Calculated properties

## Y$_2$Rh$_4$AlGa$_3$ (Amm2)
r2SCAN results
volume: 18 Å³ per atom

## MgYAu$_4$ (F-43m)
BEEF-vdW results
volume: 21 Å³ per atom

## Na$_2$SiTeO$_6$ (R3)
r2SCAN results
volume: 11 Å³ per atom

## ordered ZrIn$_{0.5}$Al$_{0.5}$ (P4/mmm), (100) plane strained biaxially by -0.5%
LDA results
volume: 19 Å³ per atom

## ordered Cd$_{0.25}$Zn$_{0.75}$Se (P-4m2)
HSE12+SOC results
volume: 24 Å³ per atom

## Hf$_2$TaNi (P4/mmm)
optPBE-vdW results
volume: 18 Å³ per atom

## ZnHgSe2 (P3m1)
SOGGA11 results
volume: 28 Å³ per atom

## SrLaAg2Si2 (P-3m1)
PBEsol results
volume: 24 Å³ per atom

## BP (P42/mnm)
r2SCANh results
volume: 12 Å³ per atom
measured: BP (F-43m): volume 11.77 Å³/atom (diffraction)

## MnFe$_2$Si (Fm-3m)
MS0 results
volume: 11 Å³ per atom
measured: volume 10.92 Å³/atom (diffraction)

## NiGeN$_2$ (P6$_3$/mmc)
LDA results
volume: 10 Å³ per atom

## RaAlInTe4 (I222), +2.4% uniaxial strain along [100]
HSE06 results
volume: 39 Å³ per atom

## ordered NaBr$_{0.5}$Cl$_{0.5}$ (P4/mmm), superlattice period 3 + 3
PET-OMAD-S+D3(BJ) (machine-learned potential) results
volume: 23 Å³ per atom

## GaAlNP (R3m), at 2 gigapascals
r2SCAN results
volume: 15 Å³ per atom

## MgCdZn$_2$S$_4$ (Amm2)
PBEsol results
volume: 21 Å³ per atom

## BaPbNb$_2$O$_6$ (Fm-3m), at 7.5 gigapascals
PET-OMat-S (machine-learned potential) results
volume: 14 Å³ per atom

## Au$_5$Ag (Cmmm), under uniaxial strain of -0.5% in the [010] direction
BEEF-vdW results
volume: 19 Å³ per atom

## PdIr$_2$Si$_2$ (P-3m1)
r2SCAN results
volume: 14 Å³ per atom

## monoclinic nitrogen dioxide, at 2 gigapascals
HSE06+D3 results
volume: 12 Å³ per atom
measured: NO2 (P21/c) at ambient pressure: volume 13.54 Å³/atom (228 K, diffraction)

## La2RhZnC (P4/mmm)
r2SCAN results
volume: 22 Å³ per atom

## ZrTaGaC (P-3m1)
MACE-MPA-0 (machine-learned potential) results
volume: 16 Å³ per atom

## cubic perovskite cesium lead fluoride
r2SCAN results
volume: 23 Å³ per atom
measured: volume 22.12 Å³/atom (diffraction)

## Sn$_3$NbGa$_2$N$_2$ (P3m1)
HSE06 results
volume: 19 Å³ per atom

## AgAlSiSe4 (I-4)
MS-B86bl results
volume: 25 Å³ per atom